According to HSE06, Cu₄RhZn₅(110) surface (P4/mmm, tetragonal) (4.2 Å thick film) has a computed band gap E_g of 0.00 eV. According to HSE06, beta-trigermanium tetranitride has a computed band gap E_g of 3.85 eV. At the HSE06 level, a (100)-oriented surface of CsGaBr₄ (cesium tetrabromogallate) (Pnma, orthorhombic) (12.2 Å thick film) shows a computed band gap E_g of 4.88 eV. According to PBEsol, BiCu₃Se₄(010) surface (Pmn2₁, orthorhombic) (13.7 Å thick film) has a computed band gap E_g of 0.00 eV. According to r2SCAN, AuCoS2 (R-3m) has a computed band gap E_g of 0.61 eV. At the BLYP level, PdAg3 (Pmmn) shows a computed band gap E_g of 0.00 eV. According to PBEsol, the (110) surface of TlAuI6 (C2/m) (12.9 Å film) has a computed band gap E_g of 0.72 eV. At the r2SCAN level, Ru₂WZn(110) surface (P4/mmm, tetragonal) (4.3 Å thick film) shows a computed band gap E_g of 0.00 eV. At the HSE06 level, AlInO₈W₂ (P-3m1, trigonal) shows a computed band gap E_g of 4.33 eV. At the PBEsol level, a (010)-oriented surface of RbSnCl₃ (rubidium trichlorostannate) (Amm2, orthorhombic) (19.0 Å thick film) (remark: doubtful: the cells may differ in a second way, such as a distortion that only some of them made, so their differences needn't come from the stated change) shows a computed band gap E_g of 1.85 eV. At the PBEsol level, CdCl₆InTi(11-20) surface (P312, trigonal) (6.6 Å thick film) shows a computed band gap E_g of 0.35 eV. At the r2SCAN+rVV10 level, BaLaNO(010) surface (Pca2₁, orthorhombic) (8.6 Å thick film) shows a computed band gap E_g of 0.74 eV. According to AM05, Ag₂In₄LaPd(10-10) surface (R-3m, rhombohedral) (6.7 Å thick film) has a computed band gap E_g of 0.00 eV. At the PBEsol+D3(BJ) level, GeHgSe(100) surface (Pmn2₁, orthorhombic) (9.7 Å thick film) shows a computed band gap E_g of 0.41 eV. At the LDA level, BaCuGeSr (R3m, rhombohedral) shows a computed band gap E_g of 0.00 eV. According to optB88-vdW, Br₁₀CoY₆(010) surface (P-1, triclinic) (8.0 Å thick film) has a computed band gap E_g of 0.00 eV. At the BEEF-vdW level, CuHfPd(110) surface (I4mm, tetragonal) (11.9 Å thick film) shows a computed band gap E_g of 0.00 eV. At the HSE06 level, Ag₂Au₃Zn₂(001) surface (C2/m, monoclinic) (12.6 Å thick film) shows a computed band gap E_g of 0.00 eV. At the HISS level, the (100) surface of Nb5In2 (C2/m) (9.9 Å film) shows a computed band gap E_g of 0.00 eV. According to HSE06, PtSrZn(10-10) surface (P-62m, hexagonal) (6.3 Å thick film) has a computed band gap E_g of 0.00 eV. At the PBEsol level, a (110)-oriented surface of CsIO₃ (caesium iodate) (Pmn2₁, orthorhombic) (15.0 Å thick film) shows a computed band gap E_g of 2.93 eV. In the lab, bulk CsIO3 (R3m) shows a band gap of 4.2 eV (powder). At the HSE06 level, Br₃Cl₃HgInTl (P1, triclinic) shows a computed band gap E_g of 3.59 eV. According to vdW-DF3-opt1, Mo₃Ru₄W(11-20) surface (P-6m2, hexagonal) (6.9 Å thick film) has a computed band gap E_g of 0.00 eV. At the rev-vdW-DF2 level, Hg₂Se₄TeZn₃ (R3m, rhombohedral) shows a computed band gap E_g of 0.00 eV.